Simulation summary

At the PET-OMAD, harmonic, on a structure that the potential relaxed and DFT didn't level, rock-salt KI (remark: without LO-TO splitting) shows a highest Γ-point phonon frequency of 93 cm⁻¹. Measurements on KI (Fm-3m) find a highest zone-centre phonon of 101 cm⁻¹ (film, far-infrared transmission). According to rVV10, pyrite-type PtSb₂ has a mean atomic volume of 24.4 Å3/atom. Experiment gives PtSb2 (Pa-3) a volume of 22.28 Å³/atom (diffraction). At the OFR2 level, Ru₂VGe in #225 shows a μ_spin(V) of 0.95 μB. According to HSEsol, NaCl-type KBr has a mean atomic volume of 35.1 Å3/atom. When KBr (Fm-3m) is measured, the volume is 35.69 Å³/atom (diffraction). At the BEEF-vdW level, C15 LuFe2 in Fd-3m shows a mean atomic volume of 15.7 Å3/atom. At the SCAN level, zinc-blende CuF shows an enthalpy of formation of -0.92 eV/atom. At the PBE+D3 level, FeGe(OH)6 in P1 (remark: D3 may have made this false) shows a bulk elastic modulus of 85 GPa. As measured, FeGe(OH)6 (tetragonal stottite, P42/n) has a bulk modulus of 78.4 GPa (single crystal, 300 K, high-pressure single-crystal X-ray diffraction). According to r2SCAN, cubic SrTiO3 in Pm-3m has an enthalpy of formation of -3.45 eV/atom. Experimentally, it has a formation enthalpy of -400.9 kcal/mol, or -3.477 eV/atom (298 K). At the PBE+D3 level, beta-MnS in F-43m (remark: D3 may have made this false; in its own antiferromagnetic order) shows a magnetic moment per atom of 0.00 Bohr magnetons per atom. According to vdW-DF2, Mo in Im-3m has an elastic constant C33 of 400 GPa, an elastic constant C44 of 88.5 GPa and an elastic constant C66 of 88.5 GPa. When it is measured, the C44 is 110 GPa (bcc, single crystal, 298 K). According to r2SCAN, Li3N in P6/mmm has an enthalpy of formation of -0.45 eV/atom. When it is measured, the formation enthalpy is -164.93 kJ/mol, or -0.42735 eV/atom (298 K, solution calorimetry). At the revPBE+D3 level, rock-salt HfN in Fm-3m shows an elastic constant C33 of 630 GPa, an elastic constant C44 of 118 GPa and an elastic constant C66 of 118 GPa. In experiments on it, the C44 is 150 GPa (rock salt). At the PBE level, rutile NiF₂ shows an effective isotropic shear modulus μ of 40.5 GPa, an E_iso of 108 GPa, a Poisson coefficient ν in the isotropic approximation of 0.333, an elastic constant C11 of 131 GPa, an elastic constant C12 of 96.5 GPa and an elastic constant C13 of 82.7 GPa. In experiments on it, the shear modulus is 45.9 GPa (rutile, 300 K, Hill average from single-crystal elastic constants, ultrasonic pulse), the Poisson's ratio is 0.331 (rutile, 300 K, Hill average from single-crystal elastic constants, ultrasonic pulse), the C11 is 145 GPa (300 K, ultrasonic pulse superposition), the C12 is 110.4 GPa (300 K, ultrasonic pulse superposition) and the C13 is 90.9 GPa (300 K, ultrasonic pulse superposition). According to LDA, kesterite-type Cu₂ZnGeS₄ has a cell parameter a of 5.211 angstrom and a length of lattice vector c of 10.378 angstrom. Experimentally, Cu2ZnGeS4 (I-4) has a = 5.342, c = 10.51 Å (X-ray diffraction). At the PBEsol level, α-TeO₂ shows a theoretical bandgap energy of 2.83 eV. When it is measured, the band gap is 3.58 eV (powder, 295 K, diffuse reflectance). According to r²SCAN, Reuss's bound, as under hydrostatic pressure, rhombohedral Sb in R-3m has a bulk elastic modulus of 29 GPa. When it is measured, the bulk modulus is 42 GPa (298 K).